PBEsol ΔSCF on r²SCAN+rVV10 geometries predicts that a surface Zn atom (bonded to 3 O, and to Cl of the adsorbate; 1.5 Å below the adsorbate-free surface's top heavy atom; one of 2 alike) beside reacted HCl (split into Cl (on Zn) and H (on O)) on bare, unpassivated amorphous InGaZnO<sub>4</sub> (coverage 0.86 per nm²) (remark: its lab check passed, but had no case like this; one small patch, and a learned potential made the glass; its calibration, in a metal, may not carry over; other products may be lower) has a core-level Zn 2p3/2 binding energy (from the vacuum level of the adsorbate-free surface, calibrated to one measured line) of 1027.35 eV. DFT-PBEsol gives LiCu<sub>2</sub>Si (space group Fm-3m) a lattice constant a of 5.680 Å. In the lab, LiCu2Si (Fm-3m) shows a = 5.776 Å (diffraction). LAK predicts that Ta<sub>3</sub>B<sub>4</sub> (space group Immm) (r2SCAN structure, axes a < b < c) has a ballistic conductance per area (across the (111) plane) of 0.714 ×10¹⁵ S/m². DLPNO-CCSD(T)/CBS//B3LYP-D4 plus ωB97M-V/SMD solvation gives the aqueous reaction H2O2 + Ge(SiH3)(OSiH3)3 → H2O + Ge(OSiH3)4 (undissociated molecules at 1 mol/L in pure water, no explicit solvent) (remark: checked against only a few measurements) a Gibbs energy of reaction at 25 °C of -442.5 kJ/mol. DFT-PBEsol predicts that layered hexagonal (held flat) AlN with Sc on 27.1% of the cation sites (stress-free, one quasi-random Al35Sc13N48 cell) has a lattice constant a of 3.410 Å and a lattice constant c of 4.245 Å. B2GP-PLYP-D3(BJ)//ωB97X-D3(BJ) gives the gas-phase DEA channel CF<sub>3</sub>SO<sub>3</sub>H + e⁻ → CF<sub>3</sub>SO<sub>2</sub>⁻ + OH (parent molecule: trifluoromethanesulfonic acid) (remark: not checked against measurements) a thermochemical threshold energy at 0 K of 0.23 eV. HISS predicts that N-doped amorphous Ga-Zn-O (one N_O, Ga:Zn = 2:1) (at an O site originally bonded to Ga at 1.84 Å, Ga at 1.88 Å, Zn at 1.96 Å) (remark: a learned potential made the glass; not checked against measurements, and a related check on crystals missed; one site in one model) has a reaction energy of filling the O vacancy (negative if favourable) (from ½N2, charge 0 when empty and -1 when filled, Fermi level at the conduction band minimum) of -1.22 eV and a reaction energy of filling the O vacancy (negative if favourable) (from ½N2, charge +2 when empty and -1 when filled, Fermi level at the conduction band minimum) of -3.16 eV. HSE06-D3(BJ)//r²SCAN+rVV10 gives a neutral As atom on Si's site in adatom-reconstructed clean Si(111)-2×2 (1.54 nm² cell) (remark: r2SCAN+rVV10 missed its lab check) a segregation energy from the sixth atomic layer to an adatom's place (negative if favourable) of -0.68 eV, a segregation energy from the sixth atomic layer to the top atomic layer (a site that bears an adatom) (negative if favourable) of -0.57 eV, a segregation energy from the sixth atomic layer to the top atomic layer (a threefold site) (negative if favourable) of -1.33 eV, a segregation energy from the sixth atomic layer to the second atomic layer (negative if favourable) of -0.27 eV and a segregation energy from the sixth atomic layer to the third atomic layer (negative if favourable) of -0.25 eV. ωB97M-V/SMD//B3LYP-D4 with no outer waters predicts that the aqueous conversion of [WO(C4H4O5)(OH)2] (distorted octahedral, singlet, ligand bound by 1 alcohol O and 2 carboxyl O, protonated at carboxyl O) to [WO2(C4H5O5)(OH)(H2O)] (octahedral, singlet, ligand bound by 1 alcohol O and 1 carboxyl O, protonated at carboxyl O ×2) (balanced by liquid water; ligand, in any protonation state: L-malate) (remark: not checked against measurements) has a standard Gibbs energy change at 25 °C of 11.8 kJ/mol. LAK + Boltzmann transport with a constant mean free path gives Sc<sub>4</sub>Rh<sub>7</sub>Ge<sub>6</sub> (space group Im-3m) (r2SCAN structure) (remark: the same calculation in r2SCAN missed its lab check) an apparent carrier density from the size of the mean Hall coefficient at 295 K of 1.28 ×10²² cm⁻³ and a Hall mobility at 295 K per nm of mean free path of 2.32 cm²/(V s). RPBE//rev-vdW-DF2 predicts that the reaction of adsorbed SiI with adsorbed H to give adsorbed HI and adsorbed Si on the Si-terminated (111) surface of NiSi<sub>2</sub> has an activation barrier from the separately adsorbed reactants of 0.90 eV. RPBE on r²SCAN+rVV10 geometries gives Mn single atom on pristine 1T-phase PtSe<sub>2</sub> monolayer, free-standing (remark: not checked against measurements; may not be converged; assumes that the spin changes freely) a barrier to pass through the sheet from its deepest site of 1.38 eV. transition-state theory on rev-vdW-DF2//r²SCAN+rVV10 predicts that the reaction N-H* + Ru(EtCp)2 → N-Ru(EtCp)* + EtCpH (Ru(EtCp)2 = bis(ethylcyclopentadienyl)ruthenium) on amorphous Si2N2O with 1.7 NH2, 3.4 OH and 3.4 NH per nm² (1.18 nm² cell, gas at 10 Pa) (remark: this method missed its lab check on sticking probabilities; an upper limit; its edge-sharing tetrahedra may be unusually reactive; one patch of a glass that a learned potential made; the slab has a lower form; with estimated vibrations) has a log10 of the net rate per site in s⁻¹, ignoring competing reactions (150 °C) of -19.6, a log10 of the net rate per site in s⁻¹, ignoring competing reactions (250 °C) of -15.0, a log10 of the net rate per site in s⁻¹, ignoring competing reactions (350 °C) of -12.1 and a log10 of the net rate per site in s⁻¹, ignoring competing reactions (450 °C) of -10.4. r²SCAN-D4//PBE0-D3(BJ) predicts that gaseous Pd(EtCp)2 (remark: a ground state's spin is unsure) has an energy of the singlet relative to the triplet of -0.7 kJ/mol. DFT (r2SCAN) gives O-vacancy defect near the interface of an amorphous HfO<sub>2</sub> film on amorphous InGaZn<sub>4</sub>O<sub>7</sub> (4.3 Å into the amorphous HfO2 from interface 1, at a site bonded to 3 Hf) (remark: one site in one model; shallow levels aren't counted; a lower structure may be missing) a stable charge across the gap of amorphous InGaZn4O7 of 2 e. DFT (r2SCAN) predicts that an In atom (with a share of the trapped electrons; neighbours O at 2.10, 2.15, 2.25 and 2.30 Å; nearest metal In at 2.84 Å; 1.83 Å from the defect) at an O vacancy (charge 0; the missing O was bonded to 4 In; nearest metals In at 1.7 Å, In at 1.8 Å, In at 2.5 Å, Zn at 2.9 Å and In at 2.9 Å) in amorphous In-Zn-O with In:Zn = 1:2 (remark: a learned potential made the glass; includes a lasting rearrangement of the glass) has a gain of s electrons in the atom's sphere (relative to the same atom without the defect) of 0.08.